When Cu4Hf3Si6 (space group #139) is calculated with DFT-r2SCAN, the bulk modulus K is 147 GPa. When Ni9Zr2Sc (space group #123) is calculated with DFT-r2SCAN, the bulk modulus K is 178 GPa. When Al12PdLa4 (space group #229) is calculated with DFT-r2SCAN, the bulk modulus K is 76 GPa. When C49-TiSi2 is calculated with DFT-r2SCAN, the bulk modulus K is 135 GPa. Measurements on TiSi2 (Fddd) find a bulk modulus of 148.9 GPa (single crystal, Hill average of Nakamura's measured elastic constants). We ran DFT-r2SCAN on Sn6CuLa2 (space group #38) and found that its bulk modulus K is 62 GPa. When Hf4C2BiP (space group #187) is calculated with DFT-r2SCAN, the bulk modulus K is 155 GPa. We ran DFT-r2SCAN on Ga4CuPd3Ca2 (space group #115) and found that its bulk modulus K is 90 GPa. We ran DFT-r2SCAN on Ga6PdBa (space group #123) and found that its bulk modulus K is 68 GPa. When Zn2Cu4La3 (space group #12) is calculated with DFT-r2SCAN, the bulk modulus K is 64 GPa. When Sc3NiRh2Sn3 (space group P-62m) is calculated with DFT-r2SCAN, the bulk modulus K is 125 GPa. When Sn3Gd5O (space group #140) is calculated with DFT-r2SCAN, the bulk modulus K is 67 GPa. We ran DFT-r2SCAN on In4PtIrSc2 (space group #38) and found that its bulk modulus K is 100 GPa. When FeNiZnF6 (space group #102) is calculated with r2SCAN+U, the bulk modulus K is 118 GPa. When Y2ScAlN (space group P4/mmm) is calculated with DFT-r2SCAN, the bulk modulus K is 99 GPa. We ran DFT-r2SCAN on hambergite (Be2BO4H) and found that its bulk modulus K is 80 GPa. We ran DFT-r2SCAN on CaMgNi2In4 (space group Amm2) and found that its bulk modulus K is 72 GPa.